TPSS gives double perovskite Ba₂LiOsO₆ ((111) in-plane biaxial strain of +1.5%) a net spin moment of 0.09 Bohr magnetons per atom. DFT (PBEsol) predicts that tetragonal FeCo₂Ni (No. 123) (in the unit cell of FePt₂Ni) has a net spin moment of 1.73 Bohr magnetons per atom. DFT (r2SCAN) gives orthorhombic InNiZrF₇ (No. 63) a net spin moment of 0.20 Bohr magnetons per atom. PBE+U predicts that monoclinic TlCrO₂F₂ (No. 11) has a net spin moment of 0.00 Bohr magnetons per atom. DFT (PBE) predicts that rhombohedral RuCo₃Si₄ (No. 146) ((0001)-plane biaxial strain: +1.5%, cell clamped out of plane) has a net spin moment of 0.12 Bohr magnetons per atom. PBE+D3(BJ) gives hexagonal VWSe₄ (No. 187) a net spin moment of 0.14 Bohr magnetons per atom. PBE+D3(BJ) predicts that trigonal W₂Re₂Se₇Te (No. 156) has a net spin moment of 0.07 Bohr magnetons per atom. PBE+U predicts that orthorhombic K₂CaFeF₇ (No. 74) has a net spin moment of 0.46 Bohr magnetons per atom. DFT (PBE) gives Ti2NbMoO8 (Pm) (remark: doubtful) a net spin moment of 0.12 Bohr magnetons per atom. PBE+U gives tetragonal BaLaVO₄ (No. 107) a net spin moment of 0.00 Bohr magnetons per atom. PW91 gives beta-iron monoboride (No. 62) (ferromagnetic) a net spin moment of 0.58 Bohr magnetons per atom. Experimentally, FeB (FeB type, Pnma) has a saturation moment per atom of 0.56 μB (bulk magnetic measurements). DFT (r2SCAN) gives trigonal Ag₁₄Fe₂O₉ (No. 147) a net spin moment of 0.00 Bohr magnetons per atom. DFT (LDA) predicts that monoclinic ZrVSe₄ (No. 7) has a net spin moment of 0.17 Bohr magnetons per atom. DFT (PBEsol) predicts that L21 FeCo₂Si has a net spin moment of 1.30 Bohr magnetons per atom. When it is measured, the saturation moment per atom is 1.492 μB (L2_1 Heusler, 5 K, SQUID magnetometry). DFT (PBE) gives ScBiMn2O6 (R3) (+3.6% uniaxial strain along [0001]) a net spin moment of 0.80 Bohr magnetons per atom. DFT (r2SCAN) gives rhombohedral LaSc₂RuO₆ (No. 146) (strained +2.25% in shear between [0001] and [11̄00]) a net spin moment of 0.10 Bohr magnetons per atom.